DFT results

When B4Fe2Mo (Immm) is calculated with PBEsol, the lattice parameter along the a axis is 2.963 Å, the lattice constant b is 3.069 Å, the unit-cell edge length c is 12.52 Å, the density is 7.316 g/cm3, the average nearest-neighbour interatomic distance is 1.934 Å and the minimum interatomic distance is 1.780 Å. As measured, it has a = 2.984, b = 3.128, c = 12.7 Å (diffraction, on the paper's own axes).
We ran PBE on the point defect I_Te (site 6 of 6) in As2SbTe3 (P3m1) (1 in 18) and found that its lattice parameter along the a axis is 4.192 Å, its ⟨d⟩ from the doped site to its 6 NNs is 3.243 Å and its per-atom volume change ΔV/V0 is 1.268 %.
When the point defect Au_Mg in As2MgV (P6_3/mmc) (1 in 8) is calculated with PBE, the lattice parameter along the a axis is 3.539 Å, the unit-cell edge length c is 13.74 Å, the ⟨d⟩ from the doped site to its 6 NNs is 2.642 Å and the per-atom volume change ΔV/V0 is 2.275 %.
We ran PBEsol on the point defect Nb_Hf (site 2 of 2) in ordered Hf0.75Zr0.25O2 (Pmm2) (1 in 6) and found that its lattice parameter along the a axis is 3.557 Å, its lattice constant b is 7.122 Å, its unit-cell edge length c is 5.129 Å, its ⟨d⟩ from the doped site to its 4 NNs is 2.011 Å and its per-atom volume change ΔV/V0 is -0.343 %.
We ran r2SCAN on the point defect I_S (next to 1 Cd and 3 Hg) in ordered Cd0.5Hg0.5S (R3m) (1 in 14) and found that its lattice parameter along the a axis is 4.242 Å, its unit-cell edge length c is 20.66 Å, its ⟨d⟩ from the doped site to its 4 NNs is 3.055 Å and its per-atom volume change ΔV/V0 is 3.960 %.
When AlB2Mn2 MAB phase (Cmmm) is calculated with PBEsol, the lattice parameter along the a axis is 2.872 Å, the lattice constant b is 11.00 Å, the unit-cell edge length c is 2.799 Å, the density is 5.956 g/cm3, the average nearest-neighbour interatomic distance is 1.991 Å and the minimum interatomic distance is 1.736 Å. In experiments on it, a = 2.921, b = 11.071, c = 2.897 Å (single crystal, 296 K, single-crystal X-ray diffraction, on the paper's own axes).
We ran PBE on Sb substituting for Si (site 6 of 9) in Ge5Si9 (R3m) (3.7% Sb) and found that its lattice parameter along the a axis is 3.956 Å, its unit-cell edge length c is 67.70 Å, its ⟨d⟩ from the doped site to its 4 NNs is 2.632 Å and its per-atom volume change ΔV/V0 is 1.400 %.
We ran PBEsol on the point defect Pt_Ni (site 4 of 7) in Co2Fe3Ni7 (Pmm2) (14.3% Pt) and found that its lattice parameter along the a axis is 3.537 Å, its lattice constant b is 3.545 Å, its unit-cell edge length c is 10.56 Å, its ⟨d⟩ from the doped site to its 12 NNs is 2.550 Å and its per-atom volume change ΔV/V0 is 4.268 %.
We ran PBEsol on In substituting for Sn in Ti2Sn (P63/mmc) (8.33% In) and found that its lattice parameter along the a axis is 4.692 Å, its unit-cell edge length c is 5.566 Å, its ⟨d⟩ from the doped site to its 11 NNs is 2.913 Å and its per-atom volume change ΔV/V0 is 0.036 %.
We ran r²SCAN+D3(BJ) on Sb substituting for Se (site 3 of 4) in TiSnSe4 (P3m1) (1 in 16) and found that its lattice parameter along the a axis is 3.718 Å, its unit-cell edge length c is 12.21 Å, its ⟨d⟩ from the doped site to its 3 NNs is 2.829 Å and its per-atom volume change ΔV/V0 is -0.222 %.
We ran PBE on ordered In0.0625Ga0.9375Sb (I-43m) and found that its lattice parameter along the a axis is 12.49 Å.
We ran r2SCAN on the point defect B_C in alpha-C2La (1 in 16) and found that its lattice parameter along the a axis is 3.962 Å, its unit-cell edge length c is 6.617 Å, its d_avg (doped site to nearest atom) is 1.400 Å and its per-atom volume change ΔV/V0 is 1.289 %.
We ran PBEsol on the point defect As_Si in CoRuSi2 (P4/mmm) (1 in 16) and found that its lattice parameter along the a axis is 2.893 Å, its unit-cell edge length c is 5.520 Å, its ⟨d⟩ from the doped site to its 14 NNs is 2.696 Å and its per-atom volume change ΔV/V0 is 1.120 %.
We ran PBEsol on a (110) film of N2OSi2 (about 9 Å thick) and found that its lattice parameter along the a axis is 4.868 Å, its lattice constant b is 5.250 Å, its average nearest-neighbour interatomic distance is 1.656 Å and its out-of-plane distance between the outermost atoms is 7.835 Å.
When GaSe (P6_3/mmc) is calculated with PBE, the lattice parameter along the a axis is 3.827 Å, the unit-cell edge length c is 6.756 Å, the density is 5.764 g/cm3, the average nearest-neighbour interatomic distance is 2.781 Å and the minimum interatomic distance is 2.781 Å. As measured, GaSe (phase not stated) has a density of 5.03 g/cm³ (298 K).
When wurtzite AlN (P63mc) is calculated with r2SCAN, the lattice parameter along the a axis is 3.107 Å, the unit-cell edge length c is 4.979 Å, the density is 3.271 g/cm3, the average nearest-neighbour interatomic distance is 1.888 Å and the average distance between Al and its 4 nearest neighbours is 1.891 Å. In the lab, it shows a = 3.111, c = 4.978 Å and a density of 3.26 g/cm³ (point group 6mm).
When AgIn2Na3 (Fd-3m) is calculated with r2SCAN, the lattice parameter along the a axis is 13.64 Å. Experimentally, AgIn2Na3 (Fd-3m) has a = 13.714 Å (diffraction).
We ran r2SCAN on anti-CdCl2-type Cs2O (R-3m) and found that its lattice parameter along the a axis is 4.204 Å, its unit-cell edge length c is 20.22 Å, its density is 4.536 g/cm3, its average nearest-neighbour interatomic distance is 2.861 Å and its minimum interatomic distance is 2.861 Å. In the lab, it shows a = 4.256, c = 18.99 Å (anti-CdCl2 type, single crystal, single-crystal X-ray diffraction) and a density of 4.65 g/cm³.
We ran LDA on the point defect Cu_Pt in Mg2PtSi (P6_3/mmc) (1 in 8) and found that its lattice parameter along the a axis is 4.238 Å, its unit-cell edge length c is 8.397 Å, its ⟨d⟩ from the doped site to its 3 NNs is 2.408 Å and its per-atom volume change ΔV/V0 is -0.309 %.
We ran PBEsol on HfTa2C3 (I4/mmm) and found that its lattice parameter along the a axis is 3.176 Å, its unit-cell edge length c is 13.46 Å, its density is 14.11 g/cm3, its average nearest-neighbour interatomic distance is 2.226 Å and its minimum interatomic distance is 2.217 Å.
When the point defect B_Ge (site 10 of 11) in Ge11Sn (P3m1) (1 in 44) is calculated with PBE, the lattice parameter along the a axis is 4.100 Å, the unit-cell edge length c is 20.13 Å, the ⟨d⟩ from the doped site to its 4 NNs is 2.206 Å and the per-atom volume change ΔV/V0 is -2.340 %.
When Ge substituting for Sb in K5CuSb2 (R-3m) (under +1.2% of biaxial strain in the (0001) plane (on the ordered crystal's own axes), 1 in 8) is calculated with PBEsol, the lattice parameter along the a axis is 5.961 Å, the unit-cell edge length c is 27.74 Å, the d_avg (doped site to nearest atom) is 2.300 Å and the per-atom volume change ΔV/V0 is -0.194 %.
We ran r2SCAN on CRe2 (P6_3/mmc) and found that its lattice parameter along the a axis is 2.850 Å and its unit-cell edge length c is 9.861 Å. In experiments on it, a = 2.842, c = 9.858 Å (powder XRD).
When ordered In0.25Ga0.75Se (P3m1) (under -1% of biaxial strain in the (0001) plane) is calculated with PBE+D3(BJ), the lattice parameter along the a axis is 3.795 Å and the unit-cell edge length c is 16.16 Å.
When the point defect Nb_Zr (site 2 of 3) in HfN3Zr2 (P-3m1) (8.33% Nb) is calculated with r2SCAN, the lattice parameter along the a axis is 3.216 Å, the unit-cell edge length c is 15.83 Å, the ⟨d⟩ from the doped site to its 6 NNs is 2.328 Å and the per-atom volume change ΔV/V0 is -0.592 %.
When ordered TaW0.5Mo0.5 (Immm) is calculated with PBEsol, the lattice parameter along the a axis is 3.202 Å, the lattice constant b is 4.587 Å, the unit-cell edge length c is 8.955 Å, the density is 16.21 g/cm3, the average nearest-neighbour interatomic distance is 2.746 Å and the minimum interatomic distance is 2.740 Å.
When the point defect Nb_Ta (site 1 of 2) in ordered Na0.5Li0.5TaO3 (R3) (1 in 8) is calculated with PBE, the lattice parameter along the a axis is 5.396 Å, the unit-cell edge length c is 13.90 Å, the ⟨d⟩ from the doped site to its 6 NNs is 2.009 Å and the per-atom volume change ΔV/V0 is 0.001 %.
When Ga6P2As3Sb (Cm) is calculated with r2SCAN, the lattice parameter along the a axis is 14.89 Å, the lattice constant b is 3.999 Å, the unit-cell edge length c is 9.567 Å, the density is 5.014 g/cm3, the average nearest-neighbour interatomic distance is 2.419 Å and the lattice parameter β (conventional cell) is 105.9 deg.
When the point defect Bi_Mg in Cu3MgS2Se2 (P3m1) (1 in 4) is calculated with r2SCAN, the lattice parameter along the a axis is 3.816 Å, the unit-cell edge length c is 12.94 Å, the ⟨d⟩ from the doped site to its 4 NNs is 2.641 Å and the per-atom volume change ΔV/V0 is 2.172 %.
When Co substituting for Mn in MnFe2NiB2 (Fmm2) (1 in 6) is calculated with PBEsol, the lattice parameter along the a axis is 4.170 Å, the lattice constant b is 7.061 Å, the unit-cell edge length c is 7.069 Å, the ⟨d⟩ from the doped site to its 15 NNs is 2.453 Å and the per-atom volume change ΔV/V0 is -0.214 %.
We ran PBEsol on the point defect O_N in Ge3N4 (I-43d) (12.5% O) and found that its lattice parameter along the a axis is 6.885 Å, its ⟨d⟩ from the doped site to its 3 NNs is 1.929 Å and its per-atom volume change ΔV/V0 is 3.430 %.
When H substituting for O in α-quartz GeO2 (P3121) (1 in 18) is calculated with PBEsol, the lattice parameter along the a axis is 4.963 Å, the unit-cell edge length c is 5.695 Å, the ⟨d⟩ from the doped site to its 2 NNs is 1.777 Å and the per-atom volume change ΔV/V0 is 1.669 %.